Simulation summary

HSE06 gives substitutional Sr on the Ba site (Sr$_\text{Ba}$) in K2NiF4-type Ba$_{2}$ZrO$_{4}$ (1 out of 10) a calculated largest gap near E$_{F}$ of 4.634 eV and a calculated occupied-unoccupied gap of 4.634 eV. mBEEF gives a (110) slab of MgNbZn$_{2}$ (space group P4/mmm, #123) (6.2-Å-thick slab) (remark: doubtful: it includes the strain energy of another functional's geometry) an E$_{surf}$ of 1.42 J/m2. r2SCAN predicts that NbSiBi (space group P4/nmm, #129) has a mean atomic volume of 19.6 Å³ per atom. optB88-vdW gives neutral S on the Mo site (S$_\text{Mo}$) (site 1 of 2) in ordered TaMoS$_{1.5}$Se$_{2.5}$ (space group P3m1, #156) (36 atoms per supercell) an electronic density of states near the Fermi level (within about 0.4 eV) of 0.480 states/eV per atom. PET-OMAD-S (machine-learned potential) predicts that BaIrAs$_{2}$ (space group Cmcm, #63) has a mean atomic volume of 22.2 Å³ per atom. HSE06 gives a neutral S vacancy in BaMgS2O8 (space group R-3) (48-atom cell) (remark: doubtful) a calculated largest gap near E$_{F}$ of 3.226 eV. r2SCAN+D3(BJ) predicts that neutral Hf on the Zr site (Hf$_\text{Zr}$) (site 1 of 2) in ordered Hf$_{0.5}$Zr$_{0.5}$Se$_{1.25}$Te$_{0.75}$ (space group P3m1, #156) (pure-element reservoirs, 36-atom supercell) has a defect formation enthalpy ΔH$_{f}$ of 0.14 eV. PBEsol predicts that a (010) slab of Ag$_{2}$CrGaF$_{8}$ (space group Cmmm, #65) (7.6-Å-thick slab) has an E$_{surf}$ of 0.07 J/m2. PBEsol predicts that a (11$\bar{2}$0) slab of Pd$_{2}$NiGe$_{4}$ (space group R$\bar{3}$m, #166) (5.8-Å-thick slab) has an E$_{surf}$ of 1.07 J/m2. HISS predicts that BeCu$_{2}$SiSe$_{4}$ (space group I$\bar{4}$2m, #121) has a calculated largest gap near E$_{F}$ of 2.302 eV and a calculated occupied-unoccupied gap of 2.302 eV. HSE03 predicts that CaYAuSn (space group F-43m) has a bulk modulus B of 60 GPa. LDA predicts that rocksalt AgCl (space group Fm$\bar{3}$m, #225) has a mean atomic volume of 19.5 Å³ per atom. In the lab, it shows a volume of 21.33 Å³/atom (diffraction). r2SCAN predicts that neutral As on the P site (As$_\text{P}$) (site 4 of 5) in In$_{3}$Al$_{3}$P$_{5}$As (space group Pmm2, #25) (24 atoms per supercell) has a calculated largest gap near E$_{F}$ of 1.589 eV and a calculated occupied-unoccupied gap of 1.589 eV. r2SCAN predicts that substitutional Au on the Sn site (Au$_\text{Sn}$) (site 2 of 3) in MgSn$_{5}$Te$_{6}$ (space group C2/m, #12) (1 out of 15) has a calculated occupied-unoccupied gap of 0.000 eV. r2SCAN+SOC predicts that neutral In on the Sb site (In$_\text{Sb}$) (site 1 of 4) in ordered In$_{0.8}$Ga$_{0.2}$P$_{0.2}$Sb$_{0.8}$ (space group Cm, #8) (pure-element reservoirs, 30-atom supercell) (remark: doubtful: it includes the strain energy of another functional's geometry) has a defect formation enthalpy ΔH$_{f}$ of 1.55 eV. r2SCAN-L gives substitutional Sb on the Nb site (Sb$_\text{Nb}$) (site 1 of 3) in ordered Ta$_{2.5}$Nb$_{1.5}$CN (space group P3m1, #156) (1 out of 12) (remark: doubtful: it includes the strain energy of another functional's geometry) a substitutional energy of 4.37 eV. EAM (force field) predicts that a (101) slab of Mg$_{3}$AuAg$_{2}$ (space group P4/mmm, #123) (9.3-Å-thick slab) has an E$_{surf}$ of 0.70 J/m2. rVV10 gives a 2D form of Be$_{2}$H$_{3}$BO$_{5}$ (space group P1, #1) (3L) a calculated band gap E$_{g}$ of 0.00 eV. SOGGA predicts that substitutional Cd on the In site (Cd$_\text{In}$) in InAu$_{5}$Sb$_{2}$ (space group P2$_{1}$/m, #11) (1 out of 4) has an electronic density of states near the Fermi level (within about 0.4 eV) of 0.367 states/eV per atom. HSE06 gives Ba5Mg4In4 (space group C2/m) a calculated band gap E$_{g}$ of 0.00 eV. r2SCAN+D3(BJ) predicts that a 2D form of AgC$_{4}$N$_{3}$ (space group Ima2, #46) (2L) has a ⟨d$_{NN}$⟩ of 1.311 angstrom, a distance between the outermost atomic planes of 8.088 angstrom and an average interlayer spacing of 4.711 angstrom. HSE06 gives substitutional Se on the S site (Se$_\text{S}$) (site 2 of 3) in ZrS$_{2}$ (space group C2/m, #12) (8.33% Se substitution) a cell parameter a of 18.82 angstrom, a unit-cell parameter b of 3.712 angstrom, a unit-cell parameter c of 6.026 angstrom, a ⟨d$_{NN}$⟩ (dopant site, 3-fold coordination) of 2.674 angstrom and a relative change in volume per atom of 0.710 %. optB86b-vdW gives a neutral missing Ge atom (V$_\text{Ge}$) (next to 1 C) in Ge$_{4}$Si$_{3}$C$_{3}$ (space group Cm, #8) (pure-element reservoirs, 30-atom supercell) (remark: doubtful: it includes the strain energy of another functional's geometry) a defect formation enthalpy ΔH$_{f}$ of 0.33 eV. r2SCANh gives Ca2LaTaN4 (space group Pmn21) a calculated largest gap near E$_{F}$ of 3.159 eV and a calculated occupied-unoccupied gap of 3.159 eV.